| Formula | Symmetry | expt. | Functional | Mean atomic volume [Å3/atom] |
|---|---|---|---|---|
| BHf2N | R-3m | - | r²SCAN | 12 |
| Mg3RuW4O16 | P2/c | - | r2SCAN+U | 11 |
| Al4Cr3Te10 | R3m | - | r2SCAN+rVV10 | 29 |
| Ba2N4O5SrW2Zr | Cc | - | r2SCAN+rVV10 | 14 |
| Ag5Fe4Ga3Se12 | C2 | - | r²SCAN | 24 |
| Lu4Ni3Si3I | P63/mmc | - | r²SCAN | 19 |
| palmierite-type Ba3O8P2 | - | volume = 14.64 Å³/atom (diffraction) | r²SCAN | 15 |
| Ca2Pd7ZnP3 | I-4m2 | - | r²SCAN | 17 |